First-principles data

HfMo (space group Pm-3m) by r2SCAN+rVV10 → V/N 17.9 Å^3/atom
MnAl₃ (space group I4/mmm) by DFT (r2SCAN) → V/N 14.4 Å^3/atom
GeAsSe (space group Pnna) by r2SCAN+rVV10 → V/N 25.7 Å^3/atom [experimental value: volume = 24.94 Å³/atom (diffraction)]
ScPO₄ (space group Pnma) by r2SCAN+U → V/N 12.9 Å^3/atom [experimental value: ScPO4 (I41/amd): volume = 10.50 Å³/atom (diffraction)]